Zr3InN2 [P63/mmc] / the RPA on the bulk modulus (on r2SCAN's orbitals) / B_RPA 177 GPa
BiAgMg [F-43m] / the RPA on the bulk modulus (on r2SCAN's orbitals) / B_RPA 60.3 GPa
MgGeP2 [I-42d] / the RPA on the bulk modulus (on r2SCAN's orbitals) / B_RPA 74.9 GPa
Ga4Ti2Zr [I4/mmm] / the RPA on the bulk modulus (on r2SCAN's orbitals) / B_RPA 120 GPa
ordered BeTe0.5Se0.5 [I-42d] / the RPA on the bulk modulus (on r2SCAN's orbitals) / B_RPA 71.6 GPa
Sr2GeS4 [P21/m] / the RPA on the bulk modulus (on r2SCAN's orbitals) / B_RPA 39.7 GPa
SrNiSi3 [I4mm] / the RPA on the bulk modulus (on r2SCAN's orbitals) / B_RPA 94 GPa
Ti3SiO [Cmcm] / the RPA on the bulk modulus (on r2SCAN's orbitals) / B_RPA 169.8 GPa
LaAsS3 [Pna21] / the RPA on the bulk modulus (on r2SCAN's orbitals) / B_RPA 52.5 GPa
LiY2TlO [P4/mmm] / the RPA on the bulk modulus (on r2SCAN's orbitals) / B_RPA 82.5 GPa
SnTiO4 [Cmmm] / the RPA on the bulk modulus (on r2SCAN's orbitals) / B_RPA 216 GPa
Ti3CO2 [Fddd] / the RPA on the bulk modulus (on r2SCAN's orbitals) / B_RPA 239 GPa
AgGaTe2 [I-42d] / the RPA on the bulk modulus (on r2SCAN's orbitals) / B_RPA 50.2 GPa [experiment: bulk modulus 41.2 GPa (by x-ray diffraction under pressure, on a powder)]
Hf3Ra4O10 [I4/mmm] / the RPA on the bulk modulus (on r2SCAN's orbitals) / B_RPA 130.9 GPa
double perovskite PtZnLa2O6 / the RPA on the bulk modulus (on r2SCAN's orbitals) / B_RPA 166.8 GPa
TaOs3 [P63/mmc] / the RPA on the bulk modulus (on r2SCAN's orbitals) / B_RPA 354 GPa
NbHf4C5 [R-3m] / the RPA on the bulk modulus (on r2SCAN's orbitals) / B_RPA 264 GPa
Ni15NbSb4 [P4/mmm] / the RPA on the bulk modulus (on r2SCAN's orbitals) / B_RPA 178 GPa
MgSnP2 [I-42d] / the RPA on the bulk modulus (on r2SCAN's orbitals) / B_RPA 66.4 GPa
AlGaZnTe4 [I-4] / the RPA on the bulk modulus (on r2SCAN's orbitals) / B_RPA 37.4 GPa
Hf3GaC [Cmcm] / the RPA on the bulk modulus (on r2SCAN's orbitals) / B_RPA 160 GPa
Y4SbTe3 [I4/mmm] / the RPA on the bulk modulus (on r2SCAN's orbitals) / B_RPA 66.7 GPa
ordered In0.5Ga1.5O3 [P-1] / the RPA on the bulk modulus (on r2SCAN's orbitals) / B_RPA 164.2 GPa
Ti3TaC4 [Pm-3m] / the RPA on the bulk modulus (on r2SCAN's orbitals) / B_RPA 286 GPa
Sc2NiSi [Amm2] / the RPA on the bulk modulus (on r2SCAN's orbitals) / B_RPA 101.3 GPa
ZrHf2O [Cc] / the RPA on the bulk modulus (on r2SCAN's orbitals) / B_RPA 155 GPa
HfZn2O4 [P4322] / the RPA on the bulk modulus (on r2SCAN's orbitals) / B_RPA 177 GPa
NiW3B3 [Cmcm] / the RPA on the bulk modulus (on r2SCAN's orbitals) / B_RPA 345 GPa
orthorhombic CaTiO3 [Pnma] / the RPA on the bulk modulus (on r2SCAN's orbitals) / B_RPA 191 GPa [experiment: bulk modulus 177 GPa (perovskite, adiabatic)]
Cu2GaBS4 [I-4] / the RPA on the bulk modulus (on r2SCAN's orbitals) / B_RPA 100 GPa
Cu2Si [P-62m] / the RPA on the bulk modulus (on r2SCAN's orbitals) / B_RPA 138.9 GPa
Hf4CO [P21/c] / the RPA on the bulk modulus (on r2SCAN's orbitals) / B_RPA 191 GPa